compound & space group & case & theory & remark & result & experimental value \\
\hline
TiNb$_{3}$Li$_{4}$ & #229 & -3% biaxial strain in the (111) plane, other dimensions held & PBEsol & - & lowest optical phonon at the zone centre (negative if imaginary) 50.94 cm⁻¹ & - \\
1T-nickel ditelluride & - & - & optB88-vdW & - & density of states within about 0.2 eV of the Fermi level 0.551 states/eV per atom; mean Fermi velocity 5.639 10⁵ m/s; Drude plasma energy (mean over directions) 5.026 eV; Drude plasma energy (in the basal plane) 5.121 eV; Drude plasma energy (along c) 4.828 eV; resistivity times mean free path, ρλ (mean over directions) 13.11 10⁻¹⁶ Ω m² & - \\
WMo$_{2}$N$_{3}$ & #12 & - & LAK & - & density of states within about 0.4 eV of the Fermi level 0.457 states/eV per atom & - \\
Li$_{2}$SrGa$_{2}$ & #139 & +3% biaxial strain in the (001) plane & PBE & - & density of states within about 0.2 eV of the Fermi level 0.319 states/eV per atom; energy relative to the unstrained cell 6.780 meV/atom; mean in-plane stress, positive in tension 1.544 GPa & - \\
ScBi$_{2}$MnO$_{6}$ & #146 & - & PBE & - & density of states within about 0.2 eV of the Fermi level 0.399 states/eV per atom; spin polarisation near the Fermi level 100 %; largest spin moment on one atom 3.607 μB & - \\
RuFe$_{2}$Pd & #123 & at 8 GPa & PBEsol & doubtful & volume 12.5 Å³/atom & - \\
Ga$_{3}$AlN$_{4}$ & #156 & +2% uniaxial strain along [0001] & PBE & - & mean transverse strain -0.334 % & - \\
CuGaAsCl & #24 & - & PBE & - & calculated band gap 0.21 eV & - \\
gallium(II) selenide & #140 & +2.4% uniaxial strain along [110] & PBEsol & - & volume 22.6 Å³/atom & unstrained GaSe (P63/mmc): volume = 24.13 Å³/atom (diffraction) \\
MnZnAsF & #156 & at 6 GPa & PBE & - & volume 18.2 Å³/atom & - \\
Cu2GaInO4 & P-3m1 & - & PBEsol & - & bulk modulus 146 GPa & - \\
CrTiN$_{2}$ & #123 & -2% uniaxial strain along [001] & PET-OMat-S (machine-learned potential) & - & energy relative to the unstrained cell 5.536 meV/atom; uniaxial stress, positive in tension -10.17 GPa & - \\
WMoSe$_{4}$ & - & sheet & HSE06@PBE & - & ionization potential 5.33 eV & - \\
CdZnSeTe & #156 & -4.5% uniaxial strain along [1-100], other dimensions held & PBE & - & energy relative to the unstrained cell 14.09 meV/atom; uniaxial stress, positive in tension -3.358 GPa & - \\
8H-SiC & P63mc & - & r2SCAN & - & calculated band gap 2.13 eV & band gap = 2.86 eV (8H, indirect, exciton gap) \\
Sn$_{2}$SSe$_{2}$Te & - & sheet & PBE & doubtful & work function 5.08 eV & - \\
Si$_{2}$CGe & #160 & - & GFN1-xTB (tight binding) & - & density of states within about 0.2 eV of the Fermi level 0.113 states/eV per atom & - \\
La$_{3}$NbO$_{7}$ & #63 & +1.2% uniaxial strain along [100] & PBEsol & - & hole mass (harmonic mean over directions) 2.053 m_e & - \\
Sn$_{4}$S$_{5}$Se$_{3}$ & #8 & -2% biaxial strain in the (001) plane & PBEsol & - & electron effective mass 0.35 m_e & - \\
HfZrH$_{4}$ & #123 & - & r2SCAN & doubtful: the cells may differ in a second way, such as a distortion that only some of them made, so their differences needn't come from the stated change & volume 8.9 Å³/atom & - \\
SrCaRu$_{2}$O$_{6}$ & #121 & +1% biaxial strain in the (001) plane & PBEsol & - & lattice constant a 5.479 Å; lattice constant c 7.714 Å; density 6.107 g/cm³; mean distance to the nearest neighbour 2.054 Å; shortest distance from Ru to its first shell of neighbours 1.928 Å; longest distance from Ru to its first shell of neighbours 1.994 Å & - \\
RuCoNiSi$_{6}$ & #156 & - & SCAN & - & density of states within about 0.2 eV of the Fermi level 0.333 states/eV per atom & - \\
MoReS4 & P-6m2 & at 0.5 GPa & optB88-vdW & - & volume 18.1 Å³/atom & - \\
HfZrGe$_{2}$O$_{8}$ & #82 & - & LDA & - & formation energy -3.00 eV/atom & - \\